Computed values

crystal	space group	case	functional	remark	result	experiment
Li$_{2}$Mg$_{2}$NiMnMo$_{2}$O$_{8}$	C222, orthorhombic	-	r²SCAN+U	-	enthalpy of formation -2.18 eV/atom	-
SnNbO$_{3}$F	P2$_{1}$/c, monoclinic	(100) facet	DFT (r2SCAN)	-	E$_{vac}$ − E$_{VBM}$ 6.49 eV	-
Cu5NbO4	P-1	-	DFT (r2SCAN)	-	crystallographic density D$_{x}$ 6.11 g/cm3; energy above the convex hull of competing phases 66 meV atom⁻¹; cohesive energy 4.90 eV/atom; DOS at the Fermi level 0.09 per eV per atom	-
YIrB	P2$_{1}$/c, monoclinic	-	the learned potential PET-MAD, at its own relaxed structure and not DFT's	-	mean atomic volume of the MLFF-optimized structure 17.42 Å³/atom; MLIP formation energy (MLIP-relaxed structures) -0.841 eV/atom; ML-potential decomposition energy (negative if stable, all structures relaxed with the same potential) -18 meV atom⁻¹	-
Sr$_{2}$Cu$_{2}$Tc$_{2}$O$_{7}$	P1, triclinic	-	r²SCAN+U	-	shear modulus G 65 GPa; modulus of elasticity in tension 173 GPa	-
Ca$_{4}$HfSi$_{4}$O$_{14}$·5H$_{2}$O	P1, triclinic	-	hybrid DFT (HSE06)	-	calculated band gap 6.16 eV	-
CuMnVO4	Pnma	-	r²SCAN+U+rVV10	-	atomic volume 11.9 Å³/atom	CuMnVO4 (Cmcm): volume = 11.67 Å³/atom (293 K, diffraction)
Co$_{6}$Ir	P$\bar{3}$m1, trigonal	-	DFT (r2SCAN)	-	maximum local magnetic moment 2.00 μB; saturation magnetisation μ_0M_s 1.74 T; magnitude of the spin polarization at the Fermi level 65 %; E(lowest non-FM order) − E(FM) 56 meV per magnetic atom	-
K3Ni3GeTa3O17	P3m1	-	hybrid DFT (HSE06)	-	calculated band gap 2.06 eV	-
copper(II) oxide (CuO)	C2/c, monoclinic	-	r²SCAN+U+rVV10	-	shear modulus G 59 GPa; modulus of elasticity in tension 155 GPa	-
Co2Al2S5	Pmc21	-	r²SCAN+rVV10	-	enthalpy of formation -0.91 eV/atom	-
Cu$_{3}$SiO$_{5}$	Pmn2$_{1}$, orthorhombic	-	DFT (r2SCAN)	-	net magnetization 0.00 Bohr magnetons per atom	-
RbPO3	Immm	-	DFT (r2SCAN)	-	crystallographic density D$_{x}$ 2.91 g/cm3; energy above the convex hull of competing phases 127 meV atom⁻¹; cohesive energy 4.85 eV/atom	-
La2ZnS4	P21/m	-	r²SCAN+rVV10	-	crystallographic density D$_{x}$ 4.78 g/cm3; cohesive energy 5.26 eV/atom	-
Mg$_{2}$Zn$_{2}$NiO$_{5}$	R$\bar{3}$m, rhombohedral	-	r²SCAN+U	the magnetic order is undecided	net magnetization 0.00 Bohr magnetons per atom	-
SrCuS$_{2}$O$_{6}$	P$\bar{1}$, triclinic	-	DFT (r2SCAN)	-	crystallographic density D$_{x}$ 3.73 g/cm3; energy above the convex hull of competing phases 70 meV atom⁻¹; cohesive energy 4.64 eV/atom	-